First-principles data

monoclinic indium tantalate by DFT-r2SCAN -> volume 12.1 Å³ per atom [measured: volume 11.98 Å³/atom (diffraction)]
CdAs2 (cadmium diarsenide) [Pna21] by DFT-r2SCAN -> net magnetic moment 0.00 μB per atom